DFT results

With r²SCAN, we obtain for CeNiSn3 (space group Cmmm) a volume per atom of 24.0 A^3/atom.
With r²SCAN+rVV10, we obtain for monoclinic RbTlSiSe<sub>3</sub> (space group No. 12) a volume per atom of 30.7 A^3/atom.
With r²SCAN+rVV10, we obtain for orthorhombic Sr<sub>2</sub>ScBi<sub>2</sub> (space group No. 72) a volume per atom of 36.3 A^3/atom.
With r²SCAN+rVV10, we obtain for tetragonal Ba<sub>2</sub>RhAuN (space group No. 123) a volume per atom of 24.5 A^3/atom.
Calculations on monoclinic Ba<sub>2</sub>LaFeO<sub>5</sub> (space group No. 14) with r²SCAN+U yield a volume per atom of 17.6 A^3/atom.
With r²SCAN, we obtain for tetragonal TlZrTaO<sub>6</sub> (space group No. 102) a volume per atom of 13.0 A^3/atom.
With r²SCAN, we obtain for monoclinic MnSn<sub>3</sub>S<sub>6</sub> (space group No. 11) a volume per atom of 22.4 A^3/atom.
Calculations on orthorhombic C<sub>2</sub>H<sub>9</sub>GeNO (space group No. 62) with r²SCAN+rVV10 yield a volume per atom of 9.3 A^3/atom. Measurements on C2H9GeNO (Pnma) find a volume of 9.96 Å³/atom (153 K, diffraction).
With r²SCAN, we obtain for orthorhombic Ba<sub>2</sub>CmO<sub>4</sub> (space group No. 55) a volume per atom of 18.3 A^3/atom.
Calculations on monoclinic Pb<sub>5</sub>CuBr<sub>12</sub> (space group No. 12) with r²SCAN+U+rVV10 yield a volume per atom of 33.4 A^3/atom.
With r²SCAN, we obtain for rubidium potassium zinc fluoride (RbK₂Zn₂F₇) (space group I4/mmm, no. 139) a volume per atom of 14.7 A^3/atom.
With r²SCAN+U, we obtain for tetragonal K<sub>4</sub>ScPu<sub>3</sub>O<sub>12</sub> (space group No. 87) a volume per atom of 14.8 A^3/atom.
Calculations on tetragonal U<sub>2</sub>RuGa<sub>8</sub> (space group No. 123) with r²SCAN yield a volume per atom of 18.6 A^3/atom. Measurements on it find a volume of 18.53 Å³/atom (diffraction).
With r²SCAN, we obtain for hexagonal ZrPt<sub>3</sub> (space group No. 194) a volume per atom of 16.3 A^3/atom. In experiments on ZrPt3 (Pm-3m), the volume is 15.88 Å³/atom (diffraction).
Calculations on SrMnAgP (space group P4/nmm) with r²SCAN yield a volume per atom of 22.1 A^3/atom.
With r²SCAN, we obtain for tetragonal Sr<sub>2</sub>MgCu<sub>4</sub>Ge<sub>3</sub> (space group No. 115) a volume per atom of 18.9 A^3/atom.
Calculations on cubic Ca<sub>3</sub>Mn<sub>4</sub>Si<sub>4</sub> (space group No. 217) with r²SCAN yield a volume per atom of 19.8 A^3/atom.
With r²SCAN, we obtain for CuAg6 (space group C2/m) a volume per atom of 16.5 A^3/atom.
With r²SCAN, we obtain for monoclinic BaSr(CN<sub>2</sub>)Br<sub>2</sub> (space group No. 8) a volume per atom of 25.0 A^3/atom.
Calculations on Ca2CoRu3Ge4 (space group P-4m2) with r²SCAN yield a volume per atom of 17.6 A^3/atom.
With r²SCAN, we obtain for tetragonal Sr<sub>2</sub>Pd<sub>4</sub>GeP<sub>3</sub> (space group No. 115) a volume per atom of 18.4 A^3/atom.
Calculations on monoclinic Ti<sub>2</sub>Au<sub>3</sub>Al (space group No. 10) with r²SCAN yield a volume per atom of 16.7 A^3/atom.
With r²SCAN+rVV10, we obtain for K3AlP2 (space group P-1) a volume per atom of 28.8 A^3/atom. Experimentally, K3AlP2 (P-1) has a volume of 29.67 Å³/atom (diffraction).
Calculations on BiIn2SbTe4 (space group P2/m) with r²SCAN+rVV10 yield a volume per atom of 32.0 A^3/atom.
With r²SCAN, we obtain for orthorhombic CuNiS<sub>2</sub> (space group No. 36) a volume per atom of 16.3 A^3/atom.
Calculations on monoclinic Tl<sub>2</sub>HgAuCl<sub>6</sub> (space group No. 12) with r²SCAN+rVV10 yield a volume per atom of 28.2 A^3/atom.
Calculations on NdOF (space group Pnma) with r²SCAN yield a volume per atom of 13.9 A^3/atom. When NdOF (R-3m) is measured, the volume is 14.74 Å³/atom (diffraction).
Calculations on tetragonal La<sub>2</sub>Pt<sub>4</sub>CuP<sub>3</sub> (space group No. 115) with r²SCAN yield a volume per atom of 17.9 A^3/atom.
With r²SCAN+U, we obtain for tetragonal FeCr<sub>2</sub>O<sub>4</sub> a volume per atom of 10.6 A^3/atom. Experiment gives FeCr2O4 (Fd-3m) a volume of 10.50 Å³/atom (diffraction).
Calculations on tetragonal Mg<sub>2</sub>Rh<sub>5</sub>GeSi<sub>2</sub> (space group No. 127) with r²SCAN yield a volume per atom of 14.6 A^3/atom.
Calculations on Tl2GeTe5 (space group P4/mbm) with r²SCAN+rVV10 yield a volume per atom of 32.3 A^3/atom.
With r²SCAN, we obtain for sigma-phase V<sub>2</sub>Co a volume per atom of 12.1 A^3/atom.